First-principles data

At the rev-vdW-DF2 level, delafossite PdCoO$_2$ (No. 166) (shear strain of +4.5% between the [1-100] and [0001] directions) shows a calculated band gap of 0.00 eV. Experimentally, unstrained PdCoO2 (delafossite, R-3m) has a band gap of 0 eV (metallic, no gap). At the PET-OMat-S (machine-learned potential) level, MgAuAs (P63/mmc) shows a ΔH$_f$ of -0.23 eV/atom. According to LAK, MgZnO$_2$ (No. 122) (+0.75% (001) biaxial strain) has an effective mass of electrons of 0.31 m_e. At the CHGNet 0.3.0 (machine-learned potential) level, BaCr2O5 (Pmmn) shows a bulk modulus B$_0$ of 50 GPa. According to PBEsol, NbCo$_6$Al$_5$ (No. 65) has a bulk modulus B$_0$ of 194 GPa. At the HSE06 level, beta-CoGa (P = 10 GPa) shows a calculated band gap of 0.00 eV. According to r2SCAN, Ir$_2$Co$_3$PtAl$_2$ (No. 47) (+1% (001) biaxial strain) has a cell parameter a of 3.745 Å, a b of 3.747 Å, a c-axis lattice parameter of 7.560 Å, a density ρ of 12.68 g/cm3, a mean nearest-neighbor separation of 2.612 Å and a d$_{min}$(Ir–first shell) of 2.588 Å. At the LAK level, NbW$_3$S$_4$Se$_4$ (No. 187) (remark: doubtful: it includes the strain energy of another functional's geometry) shows a ΔH$_f$ of -0.73 eV/atom. At the PBEsol level, PbGeTeO$_6$ (No. 149) shows a bulk modulus B$_0$ of 111 GPa. According to PBEsol, MgHg$_3$SeTe$_3$ (No. 156) has a modulus of rigidity (Hill average) of 12.28 GPa, a Young's modulus E in the Hill approximation of 33.53 GPa, an elastic stiffness constant C$_{11}$ of 59.24 GPa, an elastic stiffness constant C$_{12}$ of 36.28 GPa, an elastic stiffness constant C$_{13}$ of 28.67 GPa and an elastic stiffness constant C$_{33}$ of 68.90 GPa. At the PBEsol level, B$_6$As$_5$Sb (No. 6) (ε$_{biax}$ = -3% in the (100) plane, all other strains zero) shows a calculated E$_g$ (direct) of 0.836 eV. At the MACE-MPA-0 (machine-learned potential) level, PtAu2Ag4 (Cmmm) (remark: without LO-TO splitting) shows a highest phonon wavenumber at q = 0 (without LO–TO splitting) of 158 1/cm. At the MS0 level, CdCu$_2$O$_3$ (No. 59) (remark: doubtful: it includes the strain energy of another functional's geometry) shows a ΔH$_f$ of -0.77 eV/atom. According to WC, SrPbSn$_2$O$_6$ (No. 121) (+3% (100) biaxial strain) has a calculated band gap of 1.32 eV. At the PBEsol level, Ga$_4$BP$_5$ (No. 119) shows a ΔH$_f$ of -0.28 eV/atom. At the PET-OMat-S (machine-learned potential) level, SrFeBi$_2$O$_6$ (No. 146) (uniaxial [0001] strain of +3%) shows an E$_{strained}$ − E$_{unstrained}$ of 3.591 meV/atom and a uniaxial stress (tension positive) of 2.445 GPa.